compound & symmetry & system & theory & remark & result & measured \\
\hline
tetragonal CuGaS$_{2}$ & P4/mmm, No. 123 & +3% uniaxial strain along [001] & GGA-PBEsol & - & cell volume per atom 15.5 Å³/atom & unstrained CuGaS2 (I-42d): volume 18.72 Å³/atom (diffraction) \\
TiSe & P63/mmc & -2.4% biaxial strain in the (0001) plane & GGA-PBEsol & - & cell volume per atom 16.0 Å³/atom & unstrained TiSe (P63/mmc): volume 17.06 Å³/atom (diffraction) \\
tetragonal CaPbTi$_{2}$O$_{6}$ & I$\bar{4}$2m, No. 121 & - & GGA-PBEsol & - & formation energy from the elements -2.82 eV/atom & - \\
rhombohedral FeNi$_{2}$TeO$_{6}$ & R3, No. 146 & - & r²SCAN & - & magnetization M 0.41 μB per atom & - \\
rock-salt YSb & Fm-3m & - & SCAN & - & electronic density of states near the Fermi level (within about 0.2 eV) 0.118 states/eV per atom & - \\
tetragonal PtNi$_{3}$Al$_{4}$ & P4/mmm, No. 123 & +2.4% biaxial strain in the (001) plane & revPBE & doubtful: it includes the strain energy of another functional's geometry & strain-induced change in total energy 1.163 meV atom⁻¹ & - \\
rhombohedral InGa$_{2}$AlSe$_{6}$ & R3, No. 146 & -1% uniaxial strain along [0001] & GGA-PBEsol & doubtful: the k-mesh, or the interpolation on it, may be too coarse & electronic density of states near the Fermi level (within about 0.2 eV) 0.012 states/eV per atom & - \\
monoclinic TiMoS$_{3}$ & P2$_{1}$/m, No. 11 & -1.5% biaxial strain in the (001) plane & WC & - & electronic density of states near the Fermi level (within about 0.2 eV) 0.357 states/eV per atom & - \\
orthorhombic Fe$_{2}$CoPt$_{3}$Ni$_{2}$ & Cmmm, No. 65 & - & SevenNet-0 (machine-learned potential) & - & incompressibility 161 GPa & - \\
monoclinic YSc$_{3}$Al$_{2}$N$_{6}$ & C2, No. 5 & +2% biaxial strain in the (001) plane & MACE-MPA-0 (machine-learned potential) & - & cell volume per atom 11.4 Å³/atom & - \\
1T-HfSe2 & P-3m1 & +4.5% shear strain between [11-20] and [0001] & DFT-LDA & doubtful: the gap is so narrow that the bands may be crossed or inverted & theoretical band-gap energy 0.06 eV & unstrained HfSe2 (P-3m1): band gap 1.1 eV \\
ScSbSeTe2 & - & sheet, +4% biaxial strain in its plane & GGA-PBEsol & without LO-TO splitting & maximum zone-center phonon frequency (no LO-TO splitting) 228 cm-1 & - \\